Calculated properties

Calculations on rhombohedral NaRb₂TlF₆ in R-3 (-1.5% biaxial strain in the (0001) plane) with PBEsol yield a static permittivity of 10.6.
Calculations on monoclinic Mg₂HfO₄ in C2/m with WC yield a volume of 12.8 Å³/atom.
With HSE06, we obtain for LiAl2 in Fm-3m a lowest optical phonon at the zone centre (negative if imaginary) of 199.7 cm⁻¹.
Calculations on monoclinic PbGe₂Br₆ in C2/m with rSCAN (remark: doubtful: it includes the strain energy of another functional's geometry) yield an energy of formation of -0.83 eV/atom.
As measured, GaTe (C2/m) has a volume of 29.94 Å³/atom (diffraction). Calculations on rock salt GaTe with r²SCAN yield a volume of 25.1 Å³/atom.
Calculations on orthorhombic LiAg₃O₂ in Amm2 with HSE06 (remark: doubtful: the cell and its end members may not have kept one structure) yield an energy of mixing from Li2O and Ag2O in the P42/mnm structure of -30.98 meV/atom.
Calculations on hexagonal SrZn₂Ga₃ in P6/mmm with r²SCAN+rVV10 (remark: doubtful: it includes the strain energy of another functional's geometry) yield an energy of formation of -0.28 eV/atom.
Calculations on NaAg4Br5 in I4/mmm (-1.6% biaxial strain in the (001) plane) with r²SCAN yield a volume of 24.1 Å³/atom.
With SOGGA, we obtain for monoclinic K₂HgBr₂Cl₂ in C2/m a mean electronic relative permittivity of 3.373 and a long-wavelength refractive index (mean over directions) of 1.836.
With PET-MAD-S 1.6 (machine-learned potential), we obtain for tetragonal BeZnSnSiP₄ in I-4 a lowest optical phonon at the zone centre (negative if imaginary) of 116.0 cm⁻¹.
Calculations on rhombohedral GaAl₂BSb₄ in R3m with PBEsol yield an elastic constant C33 of 130.8 GPa, an elastic constant C44 of 29.27 GPa, a Poisson's ratio (Hill average) of 0.265, a Vickers hardness (empirical estimate) of 4.982 GPa, a longitudinal speed of sound in a polycrystal of 4.572 km/s and a transverse speed of sound in a polycrystal of 2.585 km/s.
Calculations on orthorhombic Mo₂Ru₃Ag₂Rh in Amm2 with PBEsol (remark: without LO-TO splitting) yield a top optical phonon of 251 cm-1.
Calculations on orthorhombic BaSrAg₄Ge₂Si₂ in Amm2 (+3% biaxial strain in the (001) plane) with HSE06 yield a volume of 22.5 Å³/atom.
Calculations on tetragonal GeSiCSn in P-4m2 with LDA yield a density of states within about 0.2 eV of the Fermi level of 0.228 states/eV per atom.
With r²SCAN, we obtain for monoclinic Au₃Sn₆BiSb₂ in C2/m (+0.75% uniaxial strain along [001]) a volume of 26.1 Å³/atom.
With optPBE-vdW, we obtain for cubic HfAuAl in F-43m a mean electron mass of 0.34 m_e.
With PBEsol, we obtain for trigonal NaLiBe₂P₂ in P-3m1 (on the lattice of NaLiBe2As2) a lowest optical phonon at the zone centre (negative if imaginary) of 103.5 cm⁻¹, a mean electronic relative permittivity of 8.636 and a long-wavelength refractive index (mean over directions) of 2.939.
Calculations on monoclinic Sr₂Pb₃GeSb₃As in Cm with PBEsol yield an energy of formation of -0.42 eV/atom.
Calculations on cubic Ti₂MoAu in Fm-3m with PBEsol (remark: without LO-TO splitting) yield a top optical phonon of 238 cm-1.
Calculations on orthorhombic CaZn₃SeTeS₂ in Pmm2 with r²SCAN yield an energy of formation of -1.09 eV/atom.
With HISS, we obtain for tetragonal ZnCo₃Al₂ in P4/mmm a density of states within about 0.2 eV of the Fermi level of 0.184 states/eV per atom.
With PBEsol, we obtain for orthorhombic In₃Al₂P₃As₂ in Imm2 (on the lattice of In3Ga2P3As2) a lowest optical phonon at the zone centre (negative if imaginary) of 49.78 cm⁻¹.
With HSE06, we obtain for monoclinic Sr₂AgAuO₄ in C2/m (+0.5% biaxial strain in the (100) plane) a volume of 15.8 Å³/atom.
Calculations on tetragonal RuCuZn in P4/nmm (on the lattice of RuCuAl) with MS-B86bl yield a density of states within about 0.2 eV of the Fermi level of 0.283 states/eV per atom.